First-principles data

| crystal | symmetry | case | method | remark | result | experiment |
|---|---|---|---|---|---|---|
| Zr3Co2Ga4 intermetallic | P-6 | Ga_Co[0] center (next to 3 Ga and 6 Zr), 27-site supercell | r2SCAN meta-GGA | - | electronic DOS in a window of about ±0.4 eV centered on the Fermi energy 0.386 states/eV per atom | - |
| copper zinc tin selenide (Cu2ZnSnSe4) | I-42m | Sb_Sn center, 1 out of 4 | MACE-MPA-0 (machine-learned potential) | - | ΔE_sub 0.9 eV | - |
| cadmium zinc sulfide (CdZn3S4) | P-4m2 | - | HSE06 hybrid DFT | - | computed largest spacing between adjacent energy levels near the Fermi level 2.881 eV; computed E_LUMO − E_HOMO 2.881 eV | Cd0.25Zn0.75S (alloy, P63mc): band gap 3.2 eV (film, optical absorption) |
| H2MoO3Cl2 | Pmn21 | Nb_Mo center, 1 out of 4 | r2SCAN+rVV10 | - | total spin magnetic moment of the cell 1 μ_B; maximum local spin moment 0.569 μ_B | - |
| Zr4TiZn5 | P4/mmm | (110) surface, 4.6 Å film | r2SCAN+D3(BJ)-ATM | - | work function φ 4.1 eV | - |
| ZrNbFe2AsP | Pmn21 | - | SCAN | - | computed band gap 0.0 eV | - |
| Nb2V3Fe intermetallic | P63/mmc | (10-10) surface, film thickness 4.3 Å | r2SCAN+rVV10 | - | surface energy 3.2 J m⁻² | - |
| potassium thallium chloride (KTlCl2) | R3m | - | DFT (PBEsol) | without LO-TO splitting | highest phonon wavenumber at q = 0 (without LO–TO splitting) 160 1/cm | - |
| Zr4ZnC2Bi | P-6m2 | Zr_Bi[0] center, 32-site supercell | DFT (PBEsol) | - | electronic DOS in a window of about ±0.4 eV centered on the Fermi energy 0.676 states/eV per atom | - |
| Au5Ag2Cu intermetallic | I4/mmm | - | r2SCAN meta-GGA | - | unit cell dimension a 4.045 Å; length of lattice vector c 16.37 Å; D_calc 15.68 g/cm3; mean NN distance 2.839 Å; minimum interatomic distance 2.832 Å | - |
| niobium tungsten molybdenum sulfide (NbW2Mo2S10) | Cm | - | r2SCAN+D3(BJ) | - | unit cell dimension a 26.99 Å; cell parameter along the b axis 3.211 Å; length of lattice vector c 6.330 Å; D_calc 5.973 g/cm3; mean NN distance 2.404 Å; β angle of the conventional unit cell 99.55 deg | - |
| strontium calcium silicide (SrCaSi4) | I-4m2 | (100) surface, film thickness 10.8 Å | r2SCAN meta-GGA | - | surface energy 0.8 J m⁻² | - |
| La2CuZn4Ga3 intermetallic | P-4m2 | - | r2SCAN meta-GGA | - | electronic DOS in a window of about ±0.4 eV centered on the Fermi energy 0.435 states/eV per atom | - |
| Ag4AlGa intermetallic | Pm | - | DFT (PBEsol) | - | D_calc 9.014 g/cm3; mean NN distance 2.803 Å; average distance from Al to its 12 nearest neighbors 2.835 Å; average distance from Ga to its 12 nearest neighbors 2.844 Å | - |
| cesium rubidium platinum carbide (CsRbPtC2) | P3m1 | - | rev-vdW-DF2 | doubtful: it includes the strain energy of another functional's geometry | formation enthalpy -0.1 eV per atom | - |
| strontium zinc aluminum silicide (Sr2Zn3Al4Si) | P-4m2 | - | HSE06 hybrid DFT | - | electronic DOS in a window of about ±0.4 eV centered on the Fermi energy 0.275 states/eV per atom | - |